Q: What does r²SCAN0 give for ScCl3 (space group R-3)?
A: The formation energy is -2.5 eV per atom.
As measured, it has a formation enthalpy of -215 kcal/mol (BiI3 type, 298 K).

Task: estimate the r2SCAN result for monoclinic ZrCl4 (space group P2/c).
Answer: formation energy -2.1 eV per atom
Experiment gives it a formation enthalpy of -980.52 kJ/mol, or -2.0325 eV/atom (polycrystal, 298.15 K, chlorination calorimetry).

Q: What does revPBE give for L12 FePd3?
A: The formation energy is -0.1 eV per atom.
Experimentally, it has a formation enthalpy of -63.99 kJ/mol (high-temperature direct synthesis calorimetry).

Q: What does revTPSS give for SrIn2As2 (space group P63/mmc)?
A: The formation energy is -0.6 eV per atom.

Task: estimate the PBEsol result for γ-InSe.
Answer: formation energy -0.5 eV per atom
In the lab, it shows a formation enthalpy of -118 kJ/mol (at 298 K).

Task: estimate the PBE result for Th3P4-type La3Te4.
Answer: formation energy -1.6 eV per atom

Q: What does r²SCAN0 give for orthorhombic TbMnO3 (space group Pnma)?
A: The formation energy is -3.1 eV per atom.

Task: estimate the r²SCAN0 result for orthorhombic Nd2Te3 (space group Pnma).
Answer: formation energy -1.9 eV per atom
Experiment gives Nd2Te3 (phase not stated) a formation enthalpy of -190 kcal/mol, or -1.65 eV/atom (298 K).

Task: estimate the r²SCAN+D4 result for cubic Sc2O3 (space group Ia-3).
Answer: formation energy -3.9 eV per atom
As measured, it has a formation enthalpy of -1909 kJ/mol, or -3.957 eV/atom (C-type (bcc), 298.15 K).

Task: estimate the revPBE result for Ta2AlC MAX phase (space group P63/mmc).
Answer: formation energy -0.5 eV per atom

Q: What does HSE06 give for Ca2Ge (space group Pnma)?
A: The formation energy is -0.6 eV per atom.

Q: What does HSEsol give for orthorhombic La3CuO2S3 (space group Pnma)?
A: The formation energy is -2.7 eV per atom.

Task: estimate the optB86b-vdW result for Ni2SiO4 (space group Fd-3m).
Answer: formation energy -1.6 eV per atom
Experimentally, it has a formation enthalpy of -1390 kJ/mol (powder, 298.15 K).

Task: estimate the vdW-DF2 result for vacancy-ordered double perovskite Rb2SnBr6 (space group Fm-3m).
Answer: formation energy -1.2 eV per atom

Task: estimate the BLYP result for K4Nb2S11 (space group Pca21).
Answer: formation energy -1.0 eV per atom

Task: estimate the optB86b-vdW result for tetragonal MgF2.
Answer: formation energy -3.7 eV per atom
In experiments on it, the formation enthalpy is -3.8839 eV/atom (298 K).

Task: estimate the r²SCAN+D3 result for cubic CdS (space group F-43m).
Answer: formation energy -0.8 eV per atom
Measurements on it find a formation enthalpy of -148 kJ/mol (give or take 0.022, at 298 K, by oxide melt solution calorimetry).

Q: What does revPBE give for BaLa2In2Se7 (space group Pbam)?
A: The formation energy is -1.4 eV per atom.

Task: estimate the revPBE+D3 result for Ni3TeO6 (space group R3) (remark: D3 may have made this false).
Answer: formation energy -0.7 eV per atom
Measurements on it find a formation enthalpy of -1265 kJ/mol (powder, 298 K, transpiration vapour pressure).

Task: estimate the optB86b-vdW result for cubic DyNiSb (space group F-43m).
Answer: formation energy -0.9 eV per atom

Q: What does r²SCAN0 give for CaC2-type BaO2?
A: The formation energy is -2.1 eV per atom.
In experiments on BaO2 (I4/mmm), the formation enthalpy is -634.2 kJ/mol (298 K, Kubaschewski thermochemical tables).

Q: What does PBE0 give for hexagonal EuAuSb (space group P63/mmc)?
A: The formation energy is -1.0 eV per atom.

Q: What does LAK give for Na3MoO4Cl (space group P4/nmm)?
A: The formation energy is -2.3 eV per atom.

Q: What does HSE06+D3 give for cubic PtCu3 (space group Pm-3m)?
A: The formation energy is -0.2 eV per atom.
As measured, it has a formation enthalpy of -43.19 kJ/mol, or -0.1119 eV/atom (powder, direct synthesis calorimetry).

Q: What does RPBE give for CaCu5-type LaNi5 (space group P6/mmm)?
A: The formation energy is -0.3 eV per atom.
In experiments on it, the formation enthalpy is -158.9 kJ/mol (CaCu5 type).

Q: What does r²SCAN0 give for cubic CsSnCl3 (space group Pm-3m)?
A: The formation energy is -1.6 eV per atom.

Task: estimate the HSE06 result for FeGa3 (space group P42/mnm).
Answer: formation energy 0.1 eV per atom
In experiments on it, the formation enthalpy is -99.2 kJ/mol (powder, 298 K, direct synthesis calorimetry).

Q: What does HSE06, corrected for spin-orbit coupling give for Ba2NiWO6 (space group Fm-3m)?
A: The formation energy is -2.5 eV per atom.

Q: What does r²SCANh give for cubic Ag3PO4 (space group P-43n)?
A: The formation energy is -1.3 eV per atom.
In the lab, it shows a formation enthalpy of -1005 kJ/mol, or -1.302 eV/atom (298 K).

Task: estimate the PBE+D3 result for pyrite-type MnTe2 (remark: D3 may have made this false).
Answer: formation energy -0.3 eV per atom
Experimentally, MnTe2 (Pa-3) has a formation enthalpy of -123.4 kJ/mol, or -0.4263 eV/atom (cubic, 298 K).

Q: What does PBEsol give for rutile-type CoF2?
A: The formation energy is -1.6 eV per atom.
When it is measured, the formation enthalpy is -159 kcal/mol (single crystal, 298 K).

Q: What does PBE0 give for cubic Laves phase MgCu2?
A: The formation energy is -0.1 eV per atom.
In the lab, it shows a formation enthalpy of -34.79 kJ/mol (powder, solution calorimetry in liquid aluminium).